Simulation summary

Compound & Space group & Functional & Result & lab value \\
\hline
pyrite-type SiAs$_{2}$ & No. 205 & r2SCANh & volume 18.3 Å³/atom & volume = 18.21 Å³/atom (diffraction) \\
Mg$_{7}$Si$_{4}$O$_{14}$(OH)$_{2}$ & No. 5 & r2SCANh & lattice constant a 10.163 Å; lattice constant b 11.568 Å; lattice constant c 5.654 Å; cell angle β 126.38 degrees & - \\
hexagonal La2O3 & P-3m1 & LDA & volume 15.5 Å³/atom & La2O3 (Ia-3): volume = 18.62 Å³/atom (diffraction) \\
Sr2(VO)3(SeO3)5 & Pnma & HSE06 & calculated band gap 4.07 eV & - \\